Within DFT-PBE, tetragonal bismuth antimonate (P-4m2, No. 115) is found to have a volume of 13.3 Å^3/atom. When BiSbO4 (C2/c) is measured, the volume is 12.86 Å³/atom (293 K, diffraction).

tetragonal MoCSi (I4mm, No. 107) (-0.8% biaxial strain parallel to (001)) was studied in DFT-PBEsol, where its average DOS within approximately ±0.2 eV of the Fermi level equals 0.406 states/eV per atom, its Fermi-surface average of v_F equals 4.869 10⁵ m/s, its ΔE vs. the undeformed cell equals 1.722 meV per atom and its mean in-plane stress (negative in compression) equals -3.139 GPa.

trigonal ordered Ge0.25Si0.75 (P3m1, No. 156) was studied in DFT-PBEsol, where its computed E_gap equals 0.28 eV.

Within PBE+U, tetragonal Li2ZnOSe (P4/mmm, No. 123) (remark: without LO-TO splitting) is found to have a maximum zone-center phonon frequency (no LO-TO splitting) of 495 cm⁻¹.

tetragonal SrPbTi2O6 (P4/mmm, No. 123) was studied in DFT (LDA), where its formation energy per atom equals -3.32 eV atom⁻¹.

Within PBE+D4, cubic perovskite lanthanum aluminium oxide (+1% biaxial strain parallel to (111)) (remark: doubtful) is found to have a reciprocal of the direction-averaged inverse hole effective mass of 0.923 m_e.

NaLiY2Te4 (Cm) was studied in SevenNet-l3i5 (machine-learned potential), where its incompressibility equals 23 GPa.

SrLaFe2O6 (P4/mmm) (spins alternating (001) planes) was studied in DFT-PBEsol, where its max. atomic spin moment m_s equals 2.623 μ_B.

Within mBJ, orthorhombic ordered HfSn0.5Ge0.5O4 (Cmmm, No. 65) (+1.5% biaxial strain parallel to (010)) is found to have a CBM effective mass of 0.40 m_e.

Within MACE-MPA-0 (machine-learned potential), tetragonal Hf2ZrNbO8 (P-4m2, No. 115) (under uniaxial strain of +1.5% in the [110] direction, other dimensions fixed) is found to have a ΔE vs. the undeformed cell of 3.657 meV per atom and a σ (uniaxial, tension positive) of 6.809 GPa.

beta-tellurium(VI) oxide (+2.25% [0001]/[11-20] shear strain) was studied in DFT-PBEsol, where its mean nearest-neighbour (NN) spacing equals 1.931 Å, its minimum first-shell distance around O equals 1.924 Å and its distance from O to its farthest first-shell neighbor equals 1.944 Å.

Within DFT-PBEsol, tetragonal rhodium(IV) oxide (P42/mnm, No. 136) (under uniaxial strain of +2.25% in the [110] direction) is found to have an average DOS within approximately ±0.2 eV of the Fermi level of 0.612 states/eV per atom, a ΔE vs. the undeformed cell of 6.212 meV per atom and a σ (uniaxial, tension positive) of 8.789 GPa.

Within DFT-r2SCAN, monoclinic ordered Sn0.4Ge0.6 (Cm, No. 8) (+0.75% biaxial strain parallel to (001)) is found to have a computed E_gap of 0.00 eV.

Within DFT-PBEsol, a 2D sheet of NbMo2ReS8 (biaxial in-plane strain ε = +2%) is found to have a ΔE vs. the undeformed cell of 10.98 meV per atom and a mean in-plane 2D stress (positive = tensile) of 3.139 N/m.

orthorhombic ordered Ge0.375Si0.625 (Amm2, No. 38) (+3% biaxial strain parallel to (001)) was studied in CHGNet 0.3.0 (machine-learned potential), where its ΔE vs. the undeformed cell equals 5.514 meV per atom and its mean in-plane stress (negative in compression) equals 1.456 GPa.

Within r2SCAN+D3(BJ), monoclinic ordered WNbSe3.5Te0.5 (Pm, No. 6) ((001)-plane biaxial strain: +3%, cell clamped out of plane) is found to have a mean nearest-neighbour (NN) spacing of 2.578 Å, a minimum first-shell distance around W of 2.534 Å and a distance from W to its farthest first-shell neighbor of 2.750 Å.

tetragonal ThRu2Sn2 (I4/mmm, No. 139) was studied in AM05, where its computed E_gap equals 0.00 eV.

hcp platinum (+1.5% biaxial strain parallel to (0001)) was studied in EAM (force field), where its volume equals 15.2 Å^3/atom. Measurements on unstrained Pt (Fm-3m) find a volume of 15.09 Å³/atom (diffraction).

Within DFT-PBE, orthorhombic NbMoV2S8 (Pmmm, No. 47) is found to have a volume of 18.6 Å^3/atom.

monoclinic LaScBr4Cl2 (Pm, No. 6) (under uniaxial strain of -1.5% in the [001] direction) was studied in DFT-PBEsol (remark: doubtful), where its CBM effective mass equals 2.01 m_e.

Within DFT-PBE, a 2D sheet of niobium(IV) telluride is found to have a mean nearest-neighbour (NN) spacing of 2.817 Å, a separation of the outermost nuclei along the surface normal of 3.686 Å, a length of lattice vector a of 3.690 Å and an average of the 3 shortest interatomic distances from the Te site of 2.817 Å.

monoclinic Hf2TiVO8 (C2/m, No. 12) (-2.4% biaxial strain parallel to (001)) was studied in DFT-PBE, where its max. atomic spin moment m_s equals 0.773 μ_B.

Ba2V3O9 (P21) was studied in PBE+U, where its volume equals 15.7 Å^3/atom. In the lab, it shows a volume of 14.70 Å³/atom (diffraction).

Within DFT (LDA), rhombohedral BiSbS3 (R3m, No. 160) is found to have a stiffness matrix element C44 of 40.47 GPa.